Computed values

compound & symmetry & system & method & remark & result & measured \\
\hline
Cu₂ScGaO₄ & No. 164 & - & DFT (r2SCAN) & - & E_form -2.02 eV/atom & - \\
Fe₆BP & No. 5 & - & DFT (PBE) & - & maximum site-projected spin moment 2.270 μ_B & - \\
wurtzite CdS & No. 186 & - & DFT (PBEsol) & - & isotropic shear modulus μ (Hill approximation) 17.32 GPa; Hill-averaged Young's modulus 47.52 GPa; elastic stiffness constant C11 86.04 GPa; elastic stiffness constant C12 52.72 GPa; elastic stiffness constant C13 45.39 GPa & shear modulus = 15 GPa (hexagonal, polycrystal, 293 K), Young's modulus = 42 GPa, C11 = 87 GPa (hexagonal, single crystal, 298 K), C12 = 53.3 GPa (wurtzite), C13 = 47.9 GPa \\
KVOS & No. 25 & - & SevenNet-0 (machine-learned potential) & doubtful: it relaxed to a cell whose proportions differ from the given one's by over 8% & isotropic shear modulus μ (Hill approximation) 16.24 GPa; Hill-averaged Young's modulus 42.98 GPa; ν (Hill average) 0.323; polycrystalline longitudinal sound velocity 4.889 km/s; transverse wave speed cT in a polycrystalline solid 2.499 km/s; ΘD (elastic) 297.3 K & - \\
rock-salt ZrN & Fm-3m & +3% uniaxial strain along [111] & WC & - & calculated E_gap 0.00 eV & unstrained ZrN (Fm-3m): band gap = 0 eV (a metal, no gap) \\
PbO & - & sheet, +2% biaxial strain in its plane & DFT (LDA) & - & calculated direct gap Eg,dir 2.341 eV & - \\
Fe₂CoNi & No. 123 & - & DFT (r2SCAN) & doubtful: it includes the strain energy of another functional's geometry & E_form -0.09 eV/atom & - \\
YNbO₄ & No. 115 & - & DFT (PBEsol) & - & volume per atom 11.2 Å³/atom & YNbO4 (C2/c): volume = 12.36 Å³/atom (diffraction) \\
14H-SiC & - & (0001)-plane biaxial strain: -2.4% & GLLB-SC & - & calculated E_gap 2.89 eV & unstrained SiC (2H, P63mc): band gap = 3.3 eV \\
TaVSe5 & I4mm & - & TPSS & - & magnetic moment per atom 0.14 Bohr magnetons per atom & - \\
Ti2SiGe & Pmma & +4.5% biaxial strain in the (100) plane, other dimensions held & DFT (LDA) & - & DOS near EF (about ±0.2 eV) 0.442 states/eV per atom; strain energy 44.25 meV per atom; mean in-plane stress σ∥ (positive = tensile) 8.878 GPa & - \\
GeSi₃ & No. 10 & - & r2SCAN0 & - & calculated direct gap Eg,dir 2.054 eV & - \\
alpha-cristobalite GeO2 & P41212 & - & MACE-MPA-0+D3(BJ) (machine-learned potential) & - & relative energy vs. the P6222 polymorph -66.13 meV per atom & - \\
AgNaF2 & R-3m & - & DFT (PBE) & - & calculated E_gap 1.45 eV & - \\
GaIn₃O₆ & No. 146 & - & DFT (PBE) & doubtful & mh* (harmonic average over directions) 1.726 m_e & - \\
WC-type NbN & No. 187 & (0001)-plane biaxial strain: -1% & DFT (PBEsol) & without LO-TO splitting & highest phonon wavenumber at q = 0 (without LO–TO splitting) 559 cm-1 & - \\
TaReTe₄ & No. 187 & - & DFT (LDA) & doubtful: it includes the strain energy of another functional's geometry & E_form -0.08 eV/atom & - \\
Ti₄C₃N & No. 221 & - & SevenNet-0 (machine-learned potential) & without LO-TO splitting & highest phonon wavenumber at q = 0 (without LO–TO splitting) 622 cm-1 & - \\
Ga₂AlN₂P & No. 156 & - & MACE-MPA-0 (machine-learned potential) & - & E_form -0.54 eV/atom & - \\
HfPtS4 & P2/m & - & SevenNet-l3i5+D3(BJ) (machine-learned potential) & - & isotropic shear modulus μ (Hill approximation) 26.22 GPa; Hill-averaged Young's modulus 67.86 GPa; ν (Hill average) 0.294 & - \\
Sr₄Bi₂O & No. 139 & - & DFT (PBE) & - & volume per atom 32.3 Å³/atom & - \\
SmCr₂Fe₄Sb₆ & No. 63 & - & DFT (PBE) & - & unit-cell edge length a 8.907 angstrom; unit-cell parameter b 19.14 angstrom; c 5.606 angstrom & - \\
Co₃NiSi₈ & No. 166 & (0001)-plane biaxial strain: +3% & GFN1-xTB (tight binding) & - & strain energy 16.75 meV per atom; mean in-plane stress σ∥ (positive = tensile) 6.178 GPa & - \\
Ni₂AlGe & No. 225 & lattice fixed to that of Ni₂MnGe & PW91 & - & magnetic moment per atom 0.00 Bohr magnetons per atom & - \\
H₄MnO₂BrCl & No. 8 & uniaxial strain ε = +1.5% along [010] & LDA+U & - & calculated E_gap 3.20 eV & - \\
Ni5CuAl6 & Cmmm & +2.4% shear strain between [001] and [100] & DFT (PBEsol) & - & DOS near EF (about ±0.4 eV) 0.344 states/eV per atom; strain energy 2.662 meV per atom; tangential stress 2.957 GPa & - \\
tausonite (SrTiO₃) & - & uniaxial strain ε = +0.75% along [111] & optB88-vdW & - & volume per atom 12.2 Å³/atom & unstrained SrTiO3 (Pm-3m): volume = 11.85 Å³/atom (diffraction) \\
WGeO4 & F-43m & at 1.5 GPa & MACE-MPA-0 (machine-learned potential) & - & volume per atom 31.2 Å³/atom & - \\
SnGe2SiO8 & C2/m & +1% uniaxial strain along [001], other dimensions held & DFT (PBEsol) & - & average nearest-neighbor distance 1.850 angstrom; smallest first-neighbour distance of oxygen 1.778 angstrom; longest O–X distance (X = first-shell neighbor) 2.044 angstrom & - \\
Tl2LiScF6 & Fm-3m & at 6 GPa & DFT (LDA) & doubtful & mh* (harmonic average over directions) 1.069 m_e & - \\
TiSiO₄ & No. 13 & pressure: 8 GPa & SCAN & doubtful & mh* (harmonic average over directions) 1.600 m_e & - \\
GaSi2VO8 & I-4m2 & - & DFT (LDA) & - & E_form -2.51 eV/atom & - \\